Simulation summary

1T-MnTe2 / rev-vdW-DF2 / elastic stiffness c12 11.14 GPa / elastic stiffness c13 25.82 GPa / elastic stiffness c33 40.59 GPa / elastic stiffness c44 14.69 GPa / maximum local spin moment 2.977 Bohr magnetons / MAE per atom (> 0 for easy axis) 0.827 meV per atom [expt.: MnTe2 (pyrite, Pa-3): ordered moment 5 μB (for Mn)]
Ti3Si (space group Fm-3m) / DFT (PBEsol) / elastic stiffness c12 131.4 GPa / elastic stiffness c44 72.83 GPa / maximum local spin moment 0.810 Bohr magnetons / ν_H 0.375 / speed of sound (longitudinal, polycrystalline) 6.367 km/s / aggregate shear-wave velocity V_S 2.850 km/s
Hf2CrNi (space group P4/mmm) / DFT (r2SCAN) / elastic stiffness c12 86.39 GPa / elastic stiffness c13 101.4 GPa / elastic stiffness c33 182.6 GPa / elastic stiffness c44 66.91 GPa / maximum local spin moment 2.127 Bohr magnetons / ν_H 0.305
CoPt3 (space group I4/mmm) / DFT (LDA) / elastic stiffness c12 253.5 GPa / elastic stiffness c13 228.4 GPa / elastic stiffness c33 389.0 GPa / elastic stiffness c44 135.9 GPa / maximum local spin moment 1.810 Bohr magnetons / MAE per atom (> 0 for easy axis) 0.767 meV per atom [expt.: CoPt3 (Pm-3m): ordered moment 1.64 μB (for Co, polarized neutron diffraction)]
TiFeRhGe (space group F-43m) / DFT (PBEsol) / elastic stiffness c12 217.1 GPa / elastic stiffness c44 89.58 GPa / maximum local spin moment 0.997 Bohr magnetons / ν_H 0.436
FeCo2Ni (space group I-4m2) / DFT (PBEsol) / elastic stiffness c12 192.5 GPa / elastic stiffness c13 191.5 GPa / elastic stiffness c33 311.6 GPa / elastic stiffness c44 159.3 GPa / maximum local spin moment 2.551 Bohr magnetons / MAE per atom (> 0 for easy axis) 0.035 meV per atom
MnFeCoPt (space group I-4m2), fixed MnFeCoNi cell / DFT (PBEsol) / elastic stiffness c12 268.5 GPa / elastic stiffness c13 412.2 GPa / elastic stiffness c33 697.4 GPa / elastic stiffness c44 280.6 GPa / maximum local spin moment 1.442 Bohr magnetons / ν_H 0.302
Hf2CrIr (space group P4/mmm) / DFT (r2SCAN) / elastic stiffness c12 168.3 GPa / elastic stiffness c13 123.9 GPa / elastic stiffness c33 286.7 GPa / elastic stiffness c44 92.18 GPa / maximum local spin moment 1.696 Bohr magnetons / ν_H 0.323
VMnFeGa (space group F-43m) / DFT (PBEsol) / elastic stiffness c12 176.2 GPa / elastic stiffness c44 142.4 GPa / maximum local spin moment 0.813 Bohr magnetons / MAE per atom (> 0 for easy axis) 0.000 meV per atom / MCA energy density (+ easy axis, − easy plane) 0.000 MJ/m³ / orbital contribution to the magnetic moment of the most magnetic element 0.025 Bohr magnetons
Co2CuAl (space group P4/mmm), fixed Ru2CuAl cell / DFT (PBEsol) / elastic stiffness c12 -11.13 GPa / elastic stiffness c13 78.33 GPa / elastic stiffness c33 85.78 GPa / elastic stiffness c44 102.0 GPa / maximum local spin moment 0.791 Bohr magnetons / ν_H 0.287
Fe2GaSi (space group P4/mmm) / DFT (PBEsol) (remark: doubtful) / elastic stiffness c12 168.1 GPa / elastic stiffness c13 168.1 GPa
CrPd2Ag (space group P4/mmm) / rVV10 / elastic stiffness c12 90.73 GPa / elastic stiffness c13 115.5 GPa / elastic stiffness c33 176.2 GPa / elastic stiffness c44 84.07 GPa / maximum local spin moment 3.384 Bohr magnetons / MAE per atom (> 0 for easy axis) 0.018 meV per atom